Calculated properties

Sc5Sb4S [I4/mmm] | r2SCAN | volume: 24 Å³ per atom
Ge3TeSe2 [P-3m1, no. 164] | optB86b-vdW | volume: 25 Å³ per atom
GaCuTeS [I212121, no. 24] | r2SCAN+rVV10 | volume: 22 Å³ per atom
In5CdLa2 [I4/mmm, no. 139] | r2SCAN+rVV10 | volume: 26 Å³ per atom
MgTi4N5 [I4/m] | r2SCAN | volume: 9 Å³ per atom
scheelite WSrO4 | r2SCAN | volume: 15 Å³ per atom
Al5RuMn4 [Pmmm, no. 47] | r2SCAN | volume: 14 Å³ per atom
La4SbTe2 [I-42d, no. 122] | PBEsol | volume: 31 Å³ per atom
Zn3CdS4 [P-43m, no. 215] | r2SCAN | volume: 21 Å³ per atom
Nb2BaRb2O7 [C2/m, no. 12] | r2SCAN | volume: 16 Å³ per atom
Ga4Ni4Y3 [Immm, no. 71] | r2SCAN | volume: 17 Å³ per atom
RuMg2Si2 [C2/m, no. 12] | r2SCAN | volume: 17 Å³ per atom
Sc2GeTe4 [C2/m, no. 12] | vdW-DF3-opt2 | volume: 29 Å³ per atom
CdMg3Te4 [P-4m2, no. 115] | r2SCAN+rVV10 | volume: 34 Å³ per atom
hexagonal ZnLiSb | r2SCAN | volume: 20 Å³ per atom
VP2O7 [C2/c, no. 15] | r2SCAN+U | volume: 12 Å³ per atom [observed: volume 12.21 Å³/atom (diffraction)]
LaNiO4 [P-1, no. 2] | r2SCAN+U | volume: 13 Å³ per atom
Zn4SeS3 [Pmn21] | r2SCAN | volume: 20 Å³ per atom
Bi5Ba3 [Fdd2, no. 43] | r2SCAN+rVV10 | volume: 39 Å³ per atom
Nb2Ta2Ti [C2/m, no. 12] | r2SCAN | volume: 18 Å³ per atom
AuGd [Cmcm, no. 63] | r2SCAN | volume: 24 Å³ per atom [observed: AuGd (Pm-3m): volume 23.19 Å³/atom (diffraction)]
Sn3NiDy3 [C2/m, no. 12] | r2SCAN | volume: 24 Å³ per atom
pyrite-type CdO2 | HSEsol | volume: 12 Å³ per atom
Ca2B6O11 [P21/c, no. 14] | r2SCAN | volume: 10 Å³ per atom
La3PbO6 [C2/c, no. 15] | HSE06 | volume: 18 Å³ per atom
Cd2Hg2MgTe5 [I-4m2, no. 119] | r2SCAN | volume: 35 Å³ per atom
Co2ThGe2 [I4/mmm, no. 139] | r2SCAN | volume: 17 Å³ per atom
Al2Co15Pr2 [R-3m, no. 166] | r2SCAN | volume: 13 Å³ per atom
NiLiC3O6 [P-31m, no. 162] | r2SCAN+U | volume: 18 Å³ per atom
Sn3In2S7 [P21/m, no. 11] | r2SCAN+rVV10 | volume: 23 Å³ per atom
Hg2SiF5 [P21/m, no. 11] | r2SCAN+rVV10 | volume: 16 Å³ per atom
Au7Pd [Fm-3m, no. 225] | r2SCAN | volume: 17 Å³ per atom